Simulation summary

Task: estimate the r²SCAN result for Sc3InAlN5 (space group R3m).
Answer: lattice parameter a 3.162 Å, c-axis lattice parameter 38.36 Å, ρ_calc 5.199 g/cm3 and avg. NN distance r_NN 2.210 Å

Task: estimate the r²SCAN result for CsRbNa2Cd2O4 (space group C2) (ε_biax = -1.2% in the (001) plane).
Answer: lattice parameter a 7.178 Å, b-axis lattice constant 10.17 Å, c-axis lattice parameter 6.158 Å, ρ_calc 4.998 g/cm3, avg. NN distance r_NN 2.391 Å and shortest Cd nearest-neighbour distance 2.198 Å

Task: estimate the HSE06 result for Cd5ZnSSe5 (space group P3m1).
Answer: lattice parameter a 4.258 Å, c-axis lattice parameter 21.00 Å, ρ_calc 5.309 g/cm3, avg. NN distance r_NN 2.592 Å, shortest S nearest-neighbour distance 2.530 Å and longest center-to-vertex distance in the S coordination polyhedron 2.551 Å

Q: What does r²SCAN give for PbGeTe6 (space group P4/mmm) (ε_biax = +2.4% in the (110) plane)?
A: The lattice parameter a is 6.309 Å, the c-axis lattice parameter is 6.518 Å, the ρ_calc is 6.700 g/cm3, the avg. NN distance r_NN is 3.154 Å, the shortest Te nearest-neighbour distance is 3.154 Å and the longest center-to-vertex distance in the Te coordination polyhedron is 3.259 Å.

Q: What does r²SCAN give for wadsleyite (Mg2SiO4) (space group Imma) (+3.6% biaxial strain in the (001) plane)?
A: The lattice parameter a is 5.899 Å, the b-axis lattice constant is 11.84 Å, the c-axis lattice parameter is 8.030 Å, the ρ_calc is 3.333 g/cm3, the avg. NN distance r_NN is 1.796 Å and the shortest Si nearest-neighbour distance is 1.650 Å.
In experiments on Mg2SiO4 (Imma), a = 5.692, b = 11.46, c = 8.253 Å (diffraction, on the paper's own axes). In experiments on unstrained Mg2SiO4 (wadsleyite, Imma), the density is 3.47 g/cm³.

Q: What does PBEsol give for Au5Zn4Ge (space group P4/mmm)?
A: The lattice parameter a is 3.148 Å, the c-axis lattice parameter is 15.95 Å, the ρ_calc is 13.86 g/cm3, the avg. NN distance r_NN is 2.722 Å, the shortest Au nearest-neighbour distance is 2.700 Å and the longest center-to-vertex distance in the Au coordination polyhedron is 3.148 Å.

Q: What does HSE06 give for Sn3P4 (space group P-43m) (ε_biax = -0.8% in the (111) plane)?
A: The lattice parameter a is 5.568 Å, the ρ_calc is 4.617 g/cm3, the avg. NN distance r_NN is 2.527 Å, the shortest Sn nearest-neighbour distance is 2.525 Å, the longest center-to-vertex distance in the Sn coordination polyhedron is 2.536 Å and the strain component in the direction normal to (111) is 0.312 %.

Task: estimate the r2SCAN+rVV10 result for tin(II) oxalate (space group C2/c).
Answer: lattice parameter a 10.25 Å, b-axis lattice constant 5.391 Å, c-axis lattice parameter 8.094 Å, ρ_calc 3.722 g/cm3, avg. NN distance r_NN 1.398 Å and conventional unit cell angle β 124.5 degrees
As measured, SnC2O4 (C2/c) has a = 10.33, b = 5.48, c = 8.2 Å (powder X-ray diffraction, on the paper's own axes).

Q: What does r2SCAN+rVV10 give for PtS2 (space group P21/c)?
A: The lattice parameter a is 4.003 Å, the b-axis lattice constant is 5.418 Å, the c-axis lattice parameter is 5.528 Å, the ρ_calc is 7.356 g/cm3, the avg. NN distance r_NN is 2.184 Å and the conventional unit cell angle β is 102.6 degrees.
As measured, PtS2 (P-3m1) has a density of 7.85 g/cm³ (300 K).

Task: estimate the HSE06+D3 result for boron monoselenide (space group R-3m) (at 4 GPa).
Answer: lattice parameter a 3.201 Å, c-axis lattice parameter 20.06 Å, ρ_calc 5.025 g/cm3, avg. NN distance r_NN 1.866 Å, shortest Se nearest-neighbour distance 2.059 Å and longest center-to-vertex distance in the Se coordination polyhedron 2.059 Å

Task: estimate the r²SCAN result for PbSi5 (space group Fmm2).
Answer: lattice parameter a 3.978 Å, b-axis lattice constant 9.623 Å, c-axis lattice parameter 30.25 Å, ρ_calc 3.988 g/cm3, avg. NN distance r_NN 2.407 Å and shortest Pb nearest-neighbour distance 2.607 Å

Q: What does PBEsol give for RbNa2Bi (space group Fm-3m)?
A: The lattice parameter a is 7.967 Å, the ρ_calc is 4.472 g/cm3, the avg. NN distance r_NN is 3.450 Å and the smallest separation between any bismuth atom and another atom is 3.450 Å.